When Ca₂Cu₄GaSn₃ intermetallic (P4̄m2) is calculated with r²SCAN, the average volume per atom is 20.0 Å^3/atom.

We ran r²SCAN on tantalum palladium boride (TaPdB) (Cmcm) and found that its average volume per atom is 12.4 Å^3/atom.

We ran r²SCAN on La3Ni2Sn7 (Cmmm) and found that its average volume per atom is 24.9 Å^3/atom.

When scandium zirconium nitride (Sc₃Zr₂N₄) (R3̄m) is calculated with r²SCAN, the average volume per atom is 13.2 Å^3/atom.

We ran r2SCAN+rVV10 on yttrium sulfide (Y₂S₃) (Ia3̄) and found that its average volume per atom is 25.4 Å^3/atom. As measured, Y2S3 (P21/m) has a volume of 23.57 Å³/atom (293 K, diffraction).

When MgPtAu₆ intermetallic (I4/mmm) is calculated with r²SCAN, the average volume per atom is 17.1 Å^3/atom.

When rubidium erbium plutonium sulfide (Rb₃Er₃PuS₈) (R3̄m) is calculated with r2SCAN+rVV10, the average volume per atom is 28.1 Å^3/atom.

When Rb₂NiBr₄Cl₂ (I4/mmm) is calculated with r2SCAN+U+rVV10, the average volume per atom is 27.6 Å^3/atom.